DFT results

WTiGe4 [P4/mmm] was studied in GGA-PBE, where its formation energy equals -0.08 eV/atom.
Within LDA, C [R-3m] (at p = 4 GPa) is found to have a volume of 8.2 Å³/atom. Experiment gives C (Fd-3m) at ambient pressure a volume of 5.67 Å³/atom (293 K, diffraction).